tetragonal ZrMoN [P4/nmm, No. 129], -0.5% strain applied along the [110] axis by r²SCAN -> unit-cell parameter a 3.210 Å, cell length c 7.814 Å, density ρ 8.296 g cm⁻³, nearest-neighbor distance averaged over all atoms 2.222 Å, shortest Mo–X distance (X in the first shell) 2.198 Å, longest Mo bond length in the first coordination shell 2.198 Å
monoclinic ordered InP₀.₅Sb₀.₅ [Cm, No. 8] by DFT-LDA -> ΔE_f -0.12 eV/atom
orthorhombic Ti₂ZnN [Cmcm, No. 63] by OFR2 (remark: doubtful: it includes the strain energy of another functional's geometry) -> ΔE_f -1.20 eV/atom
rhombohedral BiAlSe₃ [R3m, No. 160] by HSE06+D3 -> lowest zone-center optical phonon frequency (negative if imaginary) 47.22 1/cm
trigonal Mg₂In₂Se₃Te₂ [P-3m1, No. 164] by PET-OMAD-S+D3(BJ) (machine-learned potential) -> volume 26.4 Å³/atom
ZrTiN2 [R-3m] by RPA@r²SCAN -> energy difference ΔE with respect to the P-6m2 phase -98.11 meV/atom
trigonal ZrSnSSe₃ [P3m1, No. 156], pressurized to 0.5 GPa by PET-MAD-S 1.6+D3(BJ) (machine-learned potential) -> lowest zone-center optical phonon frequency (negative if imaginary) 25.82 1/cm
SrZrV2O8 [P-3m1] by GGA-PBEsol -> polycrystalline shear modulus in the Voigt-Reuss-Hill approximation 25.60 GPa, VRH-averaged elastic modulus E 68.90 GPa, elastic constant C11 132.1 GPa, elastic constant C12 69.82 GPa, elastic constant C13 41.89 GPa
monoclinic BiSbSe₂Te [Cm, No. 8] by rVV10 -> ΔE_f -0.28 eV/atom
θ-manganese mononitride [I4/mmm, No. 139], +1.5% strain applied along the [110] axis by r²SCAN+rVV10 -> near-Fermi-level density of states (DOS, window half-width ≈ 0.4 eV) 0.299 states/eV per atom, largest single-site spin moment (m_max) 3.432 μB, E_strained − E_unstrained 1.508 meV/atom, applied uniaxial stress (σ > 0 for tension) 3.450 GPa [measured: unstrained MnN (theta-MnN, tetragonally distorted NaCl type, I4/mmm): ordered moment 3.3 μB (for Mn, 300 K, neutron powder diffraction)]
orthorhombic Ni₃S [Cmcm, No. 63], biaxially strained by +4.5% in the (001) plane, cell otherwise fixed by GGA-PBEsol -> near-Fermi-level density of states (DOS, window half-width ≈ 0.2 eV) 1.239 states/eV per atom, E_strained − E_unstrained 62.39 meV/atom, ⟨σ_∥⟩ (tension positive) 17.30 GPa
Pb2HgZnS4 [P3m1], on the lattice of Cd2HgZnS4 by GGA-PBEsol -> lowest zone-center optical phonon frequency (negative if imaginary) -48.03 1/cm
monoclinic Hg₃Se₂Te [Cm, No. 8] by GGA-PBEsol -> unit-cell parameter a 7.657 Å, unit cell dimension b 4.433 Å, cell length c 10.85 Å, density ρ 8.004 g cm⁻³, nearest-neighbor distance averaged over all atoms 2.678 Å, average bond length from Te to its 4 closest atoms 2.784 Å
monoclinic ScInCl₄Br₂ [C2, No. 5] by rVV10 -> polycrystalline shear modulus in the Voigt-Reuss-Hill approximation 8.54 GPa, VRH-averaged elastic modulus E 22.10 GPa, max. Γ phonon freq. (computed cell) 299.1 1/cm, formation energy referenced to the C2/m phases of ScCl₂Br and InCl₂Br 10.35 meV/atom, Poisson's ratio ν_H in the Hill approximation 0.295
Sr2Mg2SiGe [P4mm] by HSE (remark: doubtful: it includes the strain energy of another functional's geometry) -> ΔE_f -0.52 eV/atom
orthorhombic ordered In₀.₅Ga₀.₅P [Pmn2₁, No. 31] by AK13 -> calculated smallest valence-to-conduction band gap at the same k-point 1.956 eV [measured: In0.5Ga0.5P (alloy, F-43m): band gap 1.9 eV (295 K)]
hexagonal Ni₃Sn by HSE (remark: doubtful: it includes the strain energy of another functional's geometry) -> energy difference ΔE with respect to the Pm-3m phase 6.03 meV/atom
cubic LiCaCoH₆ [F-43m, No. 216] by GGA-PBEsol -> lowest zone-center optical phonon frequency (negative if imaginary) 198.2 1/cm, ⟨ε_∞⟩ 4.584, direction-averaged n(0) 2.141, double refraction (n_e − n_o) 0.000
tetragonal TaGe [I4₁md, No. 109] by HISS -> near-Fermi-level density of states (DOS, window half-width ≈ 0.2 eV) 0.616 states/eV per atom, mean Fermi speed 2.924 10⁵ m/s
orthorhombic ZrRuNiZn [Pmmm, No. 47] by optPBE-vdW -> near-Fermi-level density of states (DOS, window half-width ≈ 0.2 eV) 0.215 states/eV per atom, mean Fermi speed 4.506 10⁵ m/s
MnRuNiAl [F-43m] by GGA-PBEsol -> elastic constant C12 164.0 GPa, elastic constant C44 134.5 GPa, largest single-site spin moment (m_max) 3.108 μB, Poisson's ratio ν_H in the Hill approximation 0.293, longitudinal sound velocity v_l (polycrystalline) 6.446 km s⁻¹, S-wave velocity of the polycrystalline material 3.486 km s⁻¹
tetragonal MoTi₅N₆ [P4/mmm, No. 123] by r²SCAN -> density ρ 6.053 g cm⁻³, nearest-neighbor distance averaged over all atoms 2.109 Å, unit-cell parameter a 3.006 Å, cell length c 12.73 Å, average distance from the Mo site to its 6 nearest neighbors 2.141 Å
NaScIn2Cl6 [R3] by HSE (remark: doubtful) -> harmonic mean of the directional hole effective masses 1.570 m₀
trigonal Sc₃InAl₂N₆ [P3m1, No. 156] by HSE -> calculated smallest valence-to-conduction band gap at the same k-point 2.503 eV
tetragonal ordered Cd₀.₄Zn₀.₆Te [I-4m2, No. 119] by GGA-PBEsol -> Debye characteristic temperature from elastic data 194.1 K
tetragonal BaMoN₂ [P4/nmm, No. 129] by PET-MAD-S 1.6 (machine-learned potential) (remark: without LO-TO splitting) -> maximum zone-center phonon frequency (no LO-TO splitting) 776 1/cm
B1 tantalum carbide, +4.5% strain applied along the [110] axis by HSE -> calculated VBM–CBM gap 0.00 eV
rhombohedral RbRhTe₂ [R-3m, No. 166] by GGA-PBEsol -> harmonic mean of the directional hole effective masses 0.556 m₀, polycrystalline shear modulus in the Voigt-Reuss-Hill approximation 23.91 GPa, VRH-averaged elastic modulus E 60.98 GPa, elastic constant C11 101.5 GPa, elastic constant C12 31.83 GPa
CdI2-type tin diselenide, +1.12% [11-20]/[0001] shear strain by DFT-LDA -> lowest zone-center optical phonon frequency (negative if imaginary) 126.6 1/cm
Mg6SSe2Te3 [Pm], -1.2% biaxial strain in the (100) plane by PET-OMAD-S (machine-learned potential) -> E_strained − E_unstrained 1.470 meV/atom, ⟨σ_∥⟩ (tension positive) -0.693 GPa
LaPtSn [P-6m2], -1.2% biaxial strain in the (11-20) plane by HSE -> lowest zone-center optical phonon frequency (negative if imaginary) 82.77 1/cm
Pb3Bi2Te6 [R-3m] by r²SCAN+rVV10 -> volume 34.5 Å³/atom